Computed values

Crystal  Symmetry  experiment  Theory  Result
BaCaZn2Ge2  No. 164  -  BEEF-vdW  energy of formation -0.52 eV/atom
IrGe  No. 62  formation enthalpy = -66.21 kJ/mol (direct synthesis calorimetry)  DFT (r2SCAN)  energy of formation -0.35 eV/atom
YAgNiB2C  I-4m2  -  DFT (r2SCAN)  density of states within about 0.2 eV of the Fermi level 0.447 states/eV per atom; Drude plasma energy (mean over directions) 4.627 eV; Drude plasma energy (in the basal plane) 4.812 eV; Drude plasma energy (along c) 4.233 eV; resistivity times mean free path, ρλ (mean over directions) 11.96 10⁻¹⁶ Ω m²; resistivity times mean free path, ρλ (in the basal plane) 10.53 10⁻¹⁶ Ω m²
CaTlN  No. 129  -  hybrid DFT (HSE06)  calculated band gap 0.00 eV